DFT results

SCAN predicts that rutile GeO2 ((001) in-plane biaxial strain of -2.4%) has an E_strain of 16.42 meV per atom and an average in-plane stress (tensile positive) of -11.50 GPa.

vdW-DF2 gives tetragonal BaO2 (I4/mmm) (-1.2% biaxial strain in the (001) plane) a theoretical bandgap of 2.6 eV.

PBEsol predicts that ordered Sc0.5Al0.5N (P3m1) ((0001) in-plane biaxial strain of +1.6%) has a minimum optical phonon frequency ω_min at the Γ point (imaginary modes negative) of 226.3 cm^-1.

GFN1-xTB (tight binding) gives rock-salt PbSe (Fm-3m) an average volume per atom of 26 A^3/atom. Experiment gives PbSe (Fm-3m) a volume of 28.67 Å³/atom (298 K, diffraction).

rSCAN gives BeZnS2 (P-4m2) a theoretical bandgap of 3.5 eV.

PBEsol gives cubic ZnS a density of 4.224 g/cm3, a mean NN distance of 2.317 Å, a unit-cell parameter a of 5.351 Å and a ⟨d⟩ from the Zn site to its 4 NNs of 2.317 Å. Measurements on it find a density of 4.079 g/cm³ (sphalerite) and a = 5.42 Å (β).

GW (G₀W₀@PBE) gives GaBP2 (P-4m2) a theoretical minimum direct band gap of 0.999 eV.

r2SCAN gives SnSi3 (Fmm2) (-0.5% biaxial strain in the (001) plane) an average volume per atom of 25 A^3/atom.

PET-OMat-S (machine-learned potential) gives omega-Ti ((0001) in-plane biaxial strain of -1%) (remark: without LO-TO splitting) a highest-frequency Γ mode without LO–TO splitting of 212 cm^-1.

PBEsol gives ZrNbCN (P3m1) (lattice parameters set to VNbCN values) an electrical resistivity at 300 K of 11 μΩ-cm.

r2SCAN gives Sc2GaN3 (I4/mmm) (on the lattice of Sc2AlN3) a mean NN distance of 2.122 Å and a ⟨d⟩ from the Ga site to its 6 NNs of 2.178 Å.

PET-OMAD-S (machine-learned potential) gives zinc-blende GaAs (F-43m) a hardness (Vickers, empirical estimate) of 5.676 GPa, a longitudinal sound speed in the polycrystalline material of 4.639 km s⁻¹, a transverse wave speed c_T in a polycrystalline solid of 2.666 km s⁻¹ and a θ_D from the mean sound velocity of 311.3 K. In the lab, GaAs (F-43m) shows a Knoop hardness of 731 kgf/mm² (298 K), a longitudinal speed of sound of 5.24 km/s, a transverse speed of sound of 3.35 km/s (single crystal, 300 K, piezoelectrically active shear mode) and a Debye temperature of 345 K (calorimetric, low-temperature T^3 limit of the heat capacity).

r2SCAN gives B2 OsSi an isotropically averaged Drude plasma energy of 6.213 eV and a direction-averaged ρλ of 16.12 10⁻¹⁶ Ω m².

PET-MAD-S 1.6 (machine-learned potential) predicts that antifluorite Mg2Sn (Fm-3m) (+3% biaxial strain in the (001) plane, other dimensions held) has an E_strain of 14.83 meV per atom and an average in-plane stress (tensile positive) of 2.892 GPa.

r2SCAN gives KTaO3 (Pm-3m) (-3.6% biaxial strain parallel to (001), zero out-of-plane strain) a mean NN distance of 2.100 Å, a min. Ta–1NN distance of 1.926 Å and a d_max from Ta to its first coordination shell of 1.998 Å.

PET-OMAD-S (machine-learned potential) gives C15 CaPd2 (Fd-3m) (remark: without LO-TO splitting) a highest-frequency Γ mode without LO–TO splitting of 258 cm^-1.